## Co3GeTa2 (P6_3/mmc)
GGA-PBE results
formation enthalpy: -0.34 eV atom⁻¹

## IrAgCuIn (Pmmm), -0.75% biaxial strain in the (001) plane
WC results
near-Fermi-level density of states (DOS, window half-width ≈ 0.2 eV): 0.267 states/eV per atom
mean Fermi velocity ⟨vF⟩: 6.802 10⁵ m/s

## CoPd2PtSi4 (Pm)
MS2 results
near-Fermi-level density of states (DOS, window half-width ≈ 0.2 eV): 0.232 states/eV per atom

## Ga3In2N5 (R3m), -1.2% (0001) biaxial strain
GGA-PBEsol results
remark: doubtful: the gap is so narrow that the bands may be crossed or inverted
calculated electronic band gap: 0.14 eV
lab value: Ga3In2N5 (alloy, P63mc): band gap = 2.05 eV (film, optical transmission)